* cubic perovskite CsCaCl3 (space group Pm-3m, cubic), (110) in-plane biaxial strain of +3%, no out-of-plane cell relaxation: GW (G₀W₀@PBE) calculated lowest direct band-gap energy E_dir 7.809 eV
* hexagonal NbSiC2 (space group P6_3mc, hexagonal): optB88-vdW mean density of states in a window of roughly ±0.2 eV centred on EF 0.455 states/eV per atom, shear modulus (VRH average) 93.24 GPa, E_VRH 239.9 GPa, C11 347.8 GPa, C12 104.6 GPa, C13 109.7 GPa
* Sb2Pb2O7 (space group Fd-3m), -1% uniaxial strain along [110]: DFT (PBE) volumetric mass density 8.030 g/cm³, average nearest-neighbor distance 2.124 Å, minimum first-shell coordination distance d_min of Pb 2.283 Å, distance from lead to the furthest atom in its first coordination sphere 2.413 Å, average transverse strain 0.252 %
* trigonal BaZnSe2 (space group P3m1, trigonal), at p = 1.5 GPa: DFT (PBE) cell volume per atom 33 Å³ per atom
* rock-salt NaBr (space group Fm-3m): revPBE shear modulus (VRH average) 9.72 GPa, E_VRH 24.28 GPa, total energy with respect to the CsCl structure type -141.5 meV/atom, ν_VRH 0.248, polycrystalline longitudinal elastic wave velocity vl 3.166 km s⁻¹, transverse sound velocity vt of the polycrystalline aggregate 1.832 km s⁻¹ [experiment: shear modulus = 11 GPa (cubic, polycrystal, 293 K), Young's modulus = 28 GPa (cubic, polycrystal, 293 K), Poisson's ratio = 0.264 (NaCl structure, polycrystal, 298 K, Voigt-Reuss-Hill average of single-crystal constants, from single-crystal elastic constants), longitudinal speed of sound = 3.284 km/s (298 K), transverse speed of sound = 1.89 km/s (at 298 K)]
* HfSe2, sheet: DFT-LDA E_vac − E_VBM 5.6 eV
* zinc-blende Si0.5Ge0.5, (001) biaxial strain, ε = -2.25%: DFT (r2SCAN) E(ε) − E(0) 11.87 meV/atom, mean biaxial stress (tension positive) -3.930 GPa
* trigonal Ge2SeCTe5 (space group P3m1, trigonal): rVV10 cell volume per atom 27 Å³ per atom
* orthorhombic InAlPSb (space group Pmm2, orthorhombic), uniaxial strain ε = +2.4% along [001]: DFT (r2SCAN) softest optical mode frequency at q = 0 (negative if unstable) 69.54 1/cm
* Sn5Si9 (space group Imm2): MACE-MPA-0 (machine-learned potential) (remark: without LO-TO splitting) ω_max(Γ) 402 1/cm
* monoclinic CeCu3GaAl (space group P2/m, monoclinic), (010) biaxial strain, ε = +1.2%: DFT-LDA lattice constant a 5.050 Å, length of lattice vector b 4.060 Å, unit-cell edge length c 5.129 Å, volumetric mass density 7.625 g/cm³, average nearest-neighbor distance 2.569 Å, minimum first-shell coordination distance d_min of Al 2.518 Å
* Ni2Si (space group Pnma), +1% uniaxial strain along [100]: DFT (PBEsol) calculated band gap Eg 0.0 eV [experiment: unstrained Ni2Si (Pnma): band gap = 0 eV (metallic, no gap)]
* fluorite-type CoSi2 (space group Fm-3m), -1.5% biaxial strain in the (110) plane: GFN1-xTB (tight binding) E(ε) − E(0) 4.582 meV/atom, mean biaxial stress (tension positive) -3.903 GPa
* ordered HfSe1.5S1.5, sheet: PBE+SOC calculated band gap Eg 0.4 eV
* ScAlTe2H2 (space group Pmm2): vdW-DF-cx mean density of states in a window of roughly ±0.2 eV centred on EF 0.204 states/eV per atom
* trigonal ordered Hg0.5Zn0.5S (space group P3m1, trigonal): DFT (PBE) lattice constant a 4.022 Å, unit-cell edge length c 6.686 Å, volumetric mass density 5.851 g/cm³, average nearest-neighbor distance 2.419 Å, minimum first-shell coordination distance d_min of Zn 2.347 Å, distance from zinc to the furthest atom in its first coordination sphere 2.428 Å